Computed values

zirconium nickel tin half-Heusler by vdW-DF-cx -> elastic constant C33 255 GPa, elastic constant C44 70.2 GPa, elastic constant C66 70.2 GPa
SmPO4 (P21/c) by r²SCANh (remark: 4f levels left out) -> calculated Eg 7.38 eV
triclinic Ce6Si4S17 (P-1, No. 2) by r²SCAN+rVV10 -> lattice constant a 8.947 Å, b-axis length 9.994 Å, c-axis lattice parameter 14.279 Å, interaxial angle alpha 82.12 degrees, unit cell parameter beta 86.93 degrees, unit-cell parameter γ 89.47 degrees
orthorhombic Ba3Ho2P4S16 (Pbcn, No. 60) by optB86b-vdW -> lattice constant a 19.012 Å, b-axis length 10.210 Å, c-axis lattice parameter 12.563 Å; vs experiment: a = 19.088, b = 10.248, c = 12.565 Å (293 K, diffraction, on the paper's own axes)
cubic BZO (Pm-3m, No. 221) by HSE06 -> high-frequency dielectric constant ε∞ 4.25; vs experiment: electronic permittivity 4
211 MAX phase Nb2AlC by revPBE+D3 -> elastic constant C33 328 GPa, elastic constant C44 162 GPa, elastic constant C66 117 GPa
rock-salt RbF (Fm-3m) by vdW-DF3-opt2 -> longitudinal elastic wave velocity 3.61 km s⁻¹, transverse speed of sound 1.97 km s⁻¹, TD 226 K; vs experiment: longitudinal speed of sound 3.42 km/s (rock salt, polycrystal), transverse speed of sound 1.828 km/s (rock salt, 295 K, Hill average of single-crystal constants, ultrasonic pulse), Debye temperature 228 K
trigonal Pd3P2S8 (palladium thiophosphate) (P-3m1, No. 164) by HSE06 -> calculated minimum direct energy gap 2.85 eV